Crystal & Symmetry & Case & Method & Result & experiment \\
\hline
Ba4Ta2O9 & P63/m & - & DFT-HSE06 & theoretical min. direct gap 5.67 eV; density ρ 6.60 g/cm³; E$_{hull}$ (compound itself excluded from the hull) -32 meV atom⁻¹ & - \\
K$_4$MgCl$_6$ (potassium magnesium chloride) & No. 229 & - & r2SCAN+rVV10 & density ρ 1.93 g/cm³; E$_{hull}$ (compound itself excluded from the hull) 65 meV atom⁻¹; crystal binding energy relative to isolated atoms 3.45 eV atom⁻¹ & - \\
CuHgMn$_2$O$_6$ (copper mercury manganese oxide) & No. 2 & - & r2SCAN+U & shear modulus μ 38 GPa; Young's modulus 106 GPa & - \\
Hf$_3$SiC & No. 63 & - & DFT-r2SCAN & enthalpy of formation -0.9 eV atom⁻¹ & - \\
Bi$_4$Fe$_3$ScO$_{12}$ (bismuth iron scandium oxide) & No. 5 & - & DFT-r2SCAN & magnetization M 0.0 μ_B/atom & - \\
Ti5Si & R32 & - & DFT-r2SCAN & enthalpy of formation -0.3 eV atom⁻¹ & - \\
FeSi-type manganese monosilicide & - & - & DFT-r2SCAN & shear modulus μ 107 GPa; Young's modulus 269 GPa & - \\
palladium silicide & No. 189 & - & DFT-r2SCAN & magnetization M 0.0 μ_B/atom & - \\
Sc$_3$BO$_6$ & No. 36 & - & DFT-HSE06 & theoretical min. direct gap 5.65 eV & - \\
GaOsO4 & I41md & - & DFT-r2SCAN & theoretical min. direct gap 0.10 eV & - \\
SrCu$_2$Sb$_2$ (strontium copper antimonide) & No. 129 & (100)-oriented surface & r2SCAN+rVV10 & surface energy per unit area 0.8 J m⁻² & - \\
orthorhombic ZnSiN2 & Pna21 & - & MPB, on r2SCAN with the gap of HSE06 & smallest distance between the centers of two waveguides for 532 nm light 834 nm & - \\
Nb-Mo-Ru compound Nb$_3$Mo$_2$Ru & No. 65 & - & linear response in r2SCAN & electron-phonon coupling constant λ 0.37 & - \\
Ag$_3$CuIn$_4$Te$_8$ (silver copper indium telluride) & No. 81 & - & r2SCAN+rVV10 & enthalpy of formation -0.3 eV atom⁻¹ & - \\
Pb4HfTi3O12 & I4mm & - & Boltzmann equation in r2SCAN & κ$_L$ anisotropy (max/min) at 300 K from the r²SCAN phonon BTE 1.51; smallest eigenvalue of the κ$_L$ tensor at 300 K (r2SCAN-BTE) 1.52 W/m·K; mean relative phonon linewidth at 300 K (BTE, r2SCAN) 5.30 %; mean phonon thermal conductivity at 300 K calculated with the r2SCAN functional 2.04 W/m·K & - \\
As2S3O12 & P21/c & - & HSE06+D3 & average volume per atom 14 Å³/atom & volume 14.04 Å³/atom (diffraction) \\
Sn2Te5 & C2/m & - & DFT-r2SCAN & density ρ 6.15 g/cm³; E$_{hull}$ (compound itself excluded from the hull) 33 meV atom⁻¹; crystal binding energy relative to isolated atoms 2.68 eV atom⁻¹; electronic density of states at the Fermi level N(E$_F$) 0.20 per eV per atom & - \\
Ba-Cd-Bi compound Ba$_2$Cd$_3$Bi$_4$ & No. 64 & (131)-oriented surface & DFT-r2SCAN & surface energy per unit area 0.5 J m⁻² & - \\
Nb-Ir compound Nb$_5$Ir & No. 65 & (011)-oriented surface & DFT-r2SCAN & surface energy per unit area 2.7 J m⁻² & - \\
Sr$_4$Ti$_3$O$_{10}$ (strontium titanium oxide) & No. 139 & - & G0W0 with spin-orbit coupling & theoretical electronic band gap 3.7 eV & Sr4Ti3O10 (I4/mmm): band gap 3.39 eV (film, 49.3 nm, in the basal plane, ellipsometry and reflectivity) \\
CeHf3O8 & P1 & - & DFT-r2SCAN & largest eigenvalue of κ$_{lat}$ (r2SCAN, phonon BTE, T = 300 K) 5.55 W/m·K & - \\
AgInGeSe4 & I-4 & - & HSE06 with spin-orbit coupling where it matters, at 300 K & HSE06 electron DOS mass 0.17 m0 & - \\
FeIrO$_4$ (iron iridium oxide) & No. 65 & - & r2SCAN+U & maximum local magnetic moment 3.91 μ_B; saturation magnetisation μ_0M_s 0.00 T; Fermi-level spin polarization magnitude 0.00 %; energy gain of the FM state over the most stable alternative spin configuration -5 meV per magnetic atom & - \\
MgSb$_4$Se$_7$ & No. 12 & - & r2SCAN+rVV10 & average volume per atom 27 Å³/atom & - \\